Simulation summary

Compound, Symmetry, System, Method, Remark, Result, experiment
strontium silver zinc phosphide Sr3Ag2Zn2P4, P-3m1, -, DFT-PBEsol, -, lowest optical-branch frequency at the BZ center (negative for an imaginary mode) 49.06 cm-1, -
tantalum disilicide, Cmcm, -, DFT-r2SCAN, without LO-TO splitting, highest-frequency Γ mode without LO–TO splitting 448 cm-1, -
CGeSi2, Fmm2, -1.6% uniaxial deformation along [001], DFT-HSE06, -, energy relative to the unstrained structure 2.478 meV per atom; stress along the uniaxial loading direction (positive for tension) -3.018 GPa, -
CuSO4, I-4, on the lattice of AgSO4, DFT-r2SCAN, -, largest single-site spin moment (m_max) 0.722 μB, "unstrained CuSO4 (Pnma): ordered moment = 1 μB (for Cu, roughly, by neutron diffraction)"
intermetallic TaNi4Cu, F-43m, -, DFT-PBEsol, -, room-temperature resistivity 33.4 uOhm cm, -
indium aluminum oxide InAlO2, Cm, -, rVV10, -, lowest optical-branch frequency at the BZ center (negative for an imaginary mode) 45.29 cm-1, -
intermetallic Sr2AgMg, P4/mmm, -, DFT (LDA), -, E_f -0.15 eV atom⁻¹, -
intermetallic TaRhPt2, P4/mmm, -, DFT-r2SCAN, -, mass per unit volume 18.41 g/cm^3; mean distance to the closest neighbouring atom 2.755 angstrom; lattice constant a 3.896 angstrom; unit-cell parameter c 4.006 angstrom; average Pt-site bond length (12 nearest neighbors) 2.781 angstrom, -